Calculated properties

Formula	Space group	Case	Theory	Remark	Result	experiment
Tl3HgIr4	P4/mmm	-	GGA-PBEsol	-	formation enthalpy 0.57 eV per atom	-
hexagonal Tb2O3	-	ε_biax = -1% in the (0001) plane	GGA-PBEsol	doubtful: the cells may be in different spin or electronic states, so their differences needn't come from the stated change	atomic volume 13.4 Å3/atom	unstrained Tb2O3 (C2/m): volume 14.19 Å³/atom (diffraction)